Crystal; Symmetry; Case; measured; Method; Theoretical direct gap Eg,dir [eV]
K₅Ba₂Sb₃; I4/mmm; (100) surface plane, 11.6 Å slab; -; r2SCAN+D3(BJ)-ATM; 0.640
CdHgTe2; -; (11-20) film, about 7 Å thick ({110} on the underlying cubic axes), with Se for the outermost Te; -; AM05; 0.975
orthorhombic TlF; Pbcm; sheet, 3 layers; -; HSE06@PBE; 4.059
Sr₂PdO₃; Immm; -; -; PBEsol; 0.519
lithium thiogallate; P3m1; (112̄0) surface plane, 7.6 Å slab; bulk LiGaS2 (Pna21): band gap = 4.15 eV; PBEsol; 1.987
layered hexagonal aluminum nitride; -; -; AlN (F-43m): smallest direct gap = 5.93 eV (film, spectroscopic ellipsometry); HSE06@PBE; 4.698
ordered In₀.₅Ga₀.₅Te; R3̄m; (112̄0) surface plane, 4.2 Å slab; -; PBEsol; 0.391
α-HGaO2; Pnma; -; HGaO2 (Pnma): band gap = 4.9 eV (nanostructure, UV-vis absorption); LDA; 3.562
1T-hafnium disulfide; -; two-dimensional structure, number of layers: 3; -; PBE+D3(BJ); 1.923
LaCuOSe; P4/nmm; (100) surface, 8.1 Å film; bulk LaCuOSe (P4/nmm): band gap = 2.8 eV (direct); PBE; 1.400
LaOBiS2; P4/nmm; -; band gap = 1.0 eV (tetragonal layered, CeOBiS2 type, powder, diffuse reflectance); vdW-DF; 0.944
ordered CdS₀.₈Se₀.₂; R3m; (112̄0) surface plane, 8.3 Å slab; -; PBEsol; 1.594